Simulation summary

## rhombohedral InGa2B2P5 (space group R3m)
GGA-PBEsol results
cell volume per atom: 17.5 Å3/atom

## monoclinic HfTiVSi6 (space group Cm)
N12 results
cell volume per atom: 14.1 Å3/atom

## Ca4As2HI (space group R-3m)
HSE06 results
calculated smallest valence-to-conduction band gap at the same k-point: 2.532 eV

## scheelite-type SrWO4
PET-OMAD-S (machine-learned potential) results
cell volume per atom: 14.4 Å3/atom

## rhombohedral Mg2NCl (space group R-3m)
PET-OMat-S+D3(BJ) (machine-learned potential) results
heat of formation: -1.39 eV per atom

## hexagonal SiO2 (space group P6_322), ε_[0001] = +0.8%, uniaxial
HSE06 results
calculated smallest valence-to-conduction band gap at the same k-point: 7.351 eV
E(ε) − E(0): 0.723 meV/atom
stress along the uniaxial loading direction (positive for tension): 1.830 GPa
observed: unstrained SiO2 (P42/mnm): optical gap 8.75 eV (single crystal, 290 K, optical absorption threshold)

## rhombohedral Co2NiCu3Sn6 (space group R-3), under 8 GPa pressure
LDA results
average DOS within approximately ±0.4 eV of the Fermi level: 0.535 states/eV per atom

## orthorhombic Rb3InP2 (space group Ibam)
HSE06 results
calculated smallest valence-to-conduction band gap at the same k-point: 1.267 eV

## Cu2SiSe3 (space group Imm2)
HSE06 results
cell volume per atom: 21.0 Å3/atom

## tetragonal BaIn2O4 (space group I4_1/amd)
GGA-PBEsol results
bulk modulus: 117 GPa

## rhombohedral BeZnS2 (space group R3m), (0001)-plane biaxial strain: +1.6%
r²SCAN-L results
calculated smallest valence-to-conduction band gap at the same k-point: 3.529 eV

## tetragonal LuMnNO (space group P4/mmm)
LDA results
remark: not the ground state
average DOS within approximately ±0.2 eV of the Fermi level: 0.257 states/eV per atom
mean Fermi velocity ⟨vF⟩: 4.801 10⁵ m/s
spin polarization near EF: -11.83 %
highest spin magnetic moment among all atomic sites: 3.977 μB

## tetragonal TaPd (space group P4/mmm)
WC results
average DOS within approximately ±0.2 eV of the Fermi level: 0.754 states/eV per atom
mean Fermi velocity ⟨vF⟩: 5.109 10⁵ m/s

## SC16 GaAs (space group Pa-3)
GGA-PBEsol results
ΔE relative to the ZB phase: 122.4 meV/atom

## orthorhombic AlB2N3 (space group Cmc2_1), under 4 GPa pressure
G0W0+BSE results
binding energy of the first direct exciton: 0.491 eV
RI at 589 nm (incl. excitons): 2.147

## Cs3NbSe3Te (space group R3m)
vdW-DF3-opt2 results
heat of formation: -1.09 eV per atom

## cubic NaCdBi (space group F-43m)
r²SCAN results
crystal density: 6.403 g/cm3
mean nearest-neighbor separation: 3.072 Å
length of lattice vector a: 7.096 Å
average Bi-site bond length (8 nearest neighbors): 3.072 Å

## tetragonal GaN (space group P4_2/mnm)
Stillinger-Weber (force field) results
cell volume per atom: 12.6 Å3/atom
observed: GaN (P63mc): volume 11.52 Å³/atom (diffraction)

## orthorhombic TaW3Mo4 (space group Pmmm), (100)-plane biaxial strain: -1.5%
HISS results
remark: doubtful
E(ε) − E(0): 14.80 meV/atom

## tetragonal BaPtGe3 (space group I4mm)
r²SCAN results
cell volume per atom: 21.7 Å3/atom
observed: volume 21.31 Å³/atom (293 K, diffraction)

## orthorhombic Ag3AuCu2Sn2 (space group Amm2)
GGA-PBEsol results
average DOS within approximately ±0.2 eV of the Fermi level: 0.265 states/eV per atom
shear modulus (VRH average): 28.90 GPa
polycrystalline Young's modulus (Hill): 79.64 GPa
Voigt-Reuss-Hill Poisson ratio ν_VRH: 0.378
longitudinal wave velocity of the polycrystalline aggregate: 3.683 km s⁻¹
polycrystalline transverse sound velocity: 1.632 km s⁻¹

## rhombohedral YAlO3 (space group R-3c), (0001)-plane biaxial strain: +2.4%
HSE06+BSE results
RI at 589 nm (incl. excitons): 2.087
observed: unstrained YAlO3 (perovskite): refractive index 1.94 (emission peak 347 nm)

## orthorhombic Sc3Pt2Al (space group Immm)
GGA-PBEsol results
average DOS within approximately ±0.4 eV of the Fermi level: 0.622 states/eV per atom

## rhombohedral La2AsTe (space group R-3m), +1% (11-20) biaxial strain, out-of-plane dimension fixed
HSE06 results
calculated band-gap energy: 0.00 eV